DFT results

Ti₂PbSrO₆ in I4̄2m (+4.5% biaxial strain in (001), no Poisson relaxation) was studied in PET-OMAD-S (machine-learned potential), where its strain energy equals 53.34 meV/atom and its average in-plane stress (tensile positive) equals 14.54 GPa. Within PBE, Hf₂BiKO₆ in P4/mmm is found to have a ΔH_f of -2.57 eV per atom. Within PBE, Ga₂PAs in R3m is found to have a V/N of 22.7 Å³/atom. Within vdW-DF-C09, iron diantimonide in Pnnm is found to have a V/N of 19.8 Å³/atom. As measured, it has a volume of 20.32 Å³/atom (diffraction). BaTiO3 in Amm2 (+1.2% biaxial strain in the (001) plane) was studied in PBEsol, where its softest optical mode frequency at q = 0 (negative if unstable) equals -167.0 cm⁻¹, its mean high-frequency relative permittivity equals 5.979 and its mean long-wavelength refractive index equals 2.445. Experimentally, unstrained BaTiO3 (P4mm) has an electronic permittivity of 5.4. Experimentally, unstrained BaTiO3 (orthorhombic, Amm2) has a refractive index of 2.395 (at 589 nm, least principal value). Within PBE+D3(BJ), laitakarite (Bi₄Se₃) in R3̄m (+3% biaxial strain in (112̄0), no Poisson relaxation) is found to have a mean distance to the closest neighbouring atom of 2.980 Å, a smallest first-neighbour distance of selenium of 2.914 Å and a distance from selenium to the furthest atom in its first coordination sphere of 3.130 Å. Within WC, Li4Fe3NiO8 in R-3m is found to have a largest atomic spin magnetic moment of 1.295 μB. molybdenum monocarbide in F4̄3m was studied in rev-vdW-DF2, where its V/N equals 12.9 Å³/atom. Within PET-OMat-S (machine-learned potential), WMg₂B₆ in P6/mmm (biaxial ε_∥ = +1%, (0001) plane) is found to have a V/N of 9.4 Å³/atom. Within PBE, ZnCdSe₂ in P3m1 is found to have a V/N of 26.6 Å³/atom. Within LDA, CoPt2Ni9 in Cmmm is found to have a net magnetization of 0.68 μB/atom. HfCo6Ge6 in P6/mmm (-2.4% uniaxial strain along [1-100]) was studied in PBE, where its ⟨ε_⊥⟩ equals 0.554 %.